Computed values

1T-platinum diselenide (at 2 GPa) was studied in vdW-DF-cx, where its average volume per atom equals 20.1 Å3/atom. Experimentally, PtSe2 (P-3m1) at ambient pressure has a volume of 20.18 Å³/atom (diffraction).
Within PBEsol, TiMoCSn [Pmm2] (at 1.5 GPa) is found to have an average volume per atom of 17.1 Å3/atom.
GeSiSb2O [Cc] (-1% uniaxial strain along [001]) was studied in PET-OMat-S (machine-learned potential), where its average volume per atom equals 25.4 Å3/atom.
Rh2O3 [R-3c] (+1.5% biaxial strain in the (10-10) plane) was studied in PBE, where its average volume per atom equals 11.1 Å3/atom.
Within MACE-MPA-0 (machine-learned potential), CdBeSSe [P3m1, #156] is found to have an average volume per atom of 21.5 Å3/atom.
EuAl2 [Fd-3m] was studied in PBEsol, where its average volume per atom equals 20.9 Å3/atom.
InAlAsSb [Pmm2, #25] was studied in PBEsol, where its average volume per atom equals 28.5 Å3/atom.
Within PET-MAD-S 1.6+D3(BJ) (machine-learned potential), CuZn2GaS4 [I-42m, #121] (-1% uniaxial strain along [001]) is found to have an average volume per atom of 18.8 Å3/atom. Measurements on unstrained CuZn2GaS4 (I-42m) find a volume of 19.03 Å³/atom (299 K, diffraction).
Ni3Cd3AlAs [Pmm2, #25] (at 5 GPa) was studied in PBEsol, where its average volume per atom equals 14.7 Å3/atom.
Co2SeS [P-6m2, #187] was studied in PBEsol, where its average volume per atom equals 12.9 Å3/atom.
titania [P3221, #154] (+0.8% biaxial strain in the (0001) plane) was studied in Buckingham (force field), where its average volume per atom equals 21.5 Å3/atom. Experimentally, unstrained TiO2 (P42/mnm) has a volume of 10.40 Å³/atom (diffraction).
WMn2Sn [Fm-3m, #225] (+1.2% biaxial strain in the (001) plane) was studied in PET-MAD-S 1.6 (machine-learned potential), where its average volume per atom equals 14.0 Å3/atom. In the lab, unstrained WMn2Sn (Fm-3m) shows a volume of 15.75 Å³/atom (diffraction).
AgSrLaTeO6 [F-43m, #216] was studied in PBEsol, where its average volume per atom equals 14.0 Å3/atom.
GeTi2O6 [C222, #21] was studied in SevenNet-l3i5 (machine-learned potential), where its average volume per atom equals 19.2 Å3/atom.
InAlP2 [R3m, #160] (at 8 GPa) was studied in r2SCAN+D4, where its average volume per atom equals 20.9 Å3/atom.
Within PBE+U, Tl2ZnVF7 [Ima2, #46] is found to have an average volume per atom of 16.4 Å3/atom.
CaMgAsI [Pmm2, #25] (+1.5% biaxial strain in the (001) plane) was studied in LDA, where its average volume per atom equals 34.9 Å3/atom.
HfTi3Se5O3 [Pmm2, #25] was studied in PBEsol, where its average volume per atom equals 18.7 Å3/atom.
Fe3Rh [Fm-3m] was studied in MACE-MPA-0 (machine-learned potential), where its average volume per atom equals 12.8 Å3/atom.
Within PBEsol, Ni2Ga [P63/mmc] is found to have an average volume per atom of 11.5 Å3/atom.
VSnS4 [P-3m1, #164] was studied in PBE+D3(BJ), where its average volume per atom equals 19.6 Å3/atom.
Within PET-MAD-S 1.6 (machine-learned potential), HgZn4S3Se2 [Cm, #8] is found to have an average volume per atom of 22.0 Å3/atom.
stannic oxide [P6222, #180] was studied in PET-OMat-S+D3(BJ) (machine-learned potential), where its average volume per atom equals 22.8 Å3/atom. In the lab, SnO2 (P42/mnm) shows a volume of 11.92 Å³/atom (diffraction).
Ta2Nb2MoC5 [R-3m] (+3% biaxial strain in the (0001) plane) was studied in PET-MAD-S 1.6 (machine-learned potential), where its average volume per atom equals 11.4 Å3/atom.
Within PBE+U, NaNiSi2O6 [C222, #21] is found to have an average volume per atom of 14.5 Å3/atom.
Within PET-OMat-S+D3(BJ) (machine-learned potential), WMoS2Se2 [P-6m2, #187] (+2% biaxial strain in the (0001) plane) is found to have an average volume per atom of 19.2 Å3/atom.
Within PBEsol, AlBN2 [R3m, #160] (-2% biaxial strain in the (0001) plane) is found to have an average volume per atom of 7.9 Å3/atom.
Sc2Al3BN6 [P3m1, #156] was studied in LDA, where its average volume per atom equals 10.7 Å3/atom.
yttrium tantalate [P-4m2, #115] (at 2.5 GPa) was studied in PBEsol, where its average volume per atom equals 11.1 Å3/atom. In experiments on YTaO4 (P2/c) at ambient pressure, the volume is 12.22 Å³/atom (diffraction).
anti-CdCl2-type cesium monoxide (-1.5% biaxial strain in the (0001) plane) was studied in r2SCAN, where its average volume per atom equals 33.9 Å3/atom. Experiment gives unstrained Cs2O (R-3m) a volume of 33.10 Å³/atom (diffraction).
Within LDA, Ag3In [P-3m1, #164] (-1.2% biaxial strain in the (0001) plane) is found to have an average volume per atom of 17.3 Å3/atom. When unstrained Ag3In (Pm-3m) is measured, the volume is 17.79 Å³/atom (diffraction).
Within PBE+D3(BJ), InGa2As2Sb [P3m1, #156] (+1.2% uniaxial strain along [1-100]) is found to have an average volume per atom of 27.5 Å3/atom.